First-principles data

Ti3NiCu2S8 (R-3m); PBE; volume 17.6 Å³ per atom
Al3Cu2Pt (P4/mmm); PBEsol; density of states within about 0.2 eV of the Fermi level 0.270 states/eV per atom; Drude plasma energy (mean over directions) 6.397 eV; Drude plasma energy (in the basal plane) 7.158 eV; Drude plasma energy (along c) 4.505 eV; resistivity times mean free path, ρλ (mean over directions) 11.54 10⁻¹⁶ Ω m²; resistivity times mean free path, ρλ (in the basal plane) 9.505 10⁻¹⁶ Ω m²
VNi2Sb (Fm-3m), constrained to the Ni2MnSb lattice; PBE; density of states within about 0.2 eV of the Fermi level 1.065 states/eV per atom; mean Fermi velocity 2.028 10⁵ m/s; spin polarisation near the Fermi level 57.68 %; elastic constant C11 137.5 GPa; elastic constant C12 165.7 GPa; elastic constant C44 61.74 GPa
fluorite CdF2 (Fm-3m); LDA; volume 12.5 Å³ per atom; vs measured: volume 13.03 Å³/atom (diffraction)
InSbSeTe2 (Imm2); PBE; formation energy -0.11 eV per atom
alpha-germanium telluride (R3m), -1.5% biaxial strain parallel to (11-20), zero out-of-plane strain; SevenNet-0 (machine-learned potential); energy relative to the unstrained cell 2.690 meV/atom; mean in-plane stress, positive in tension -1.066 GPa
Ca4NSbBr2 (I-4m2), P = 1 GPa; optB86b-vdW; electron effective mass 0.41 electron masses
Li8CoO6 (P63cm); PBE (remark: doubtful); magnetic moment 0.07 μB per atom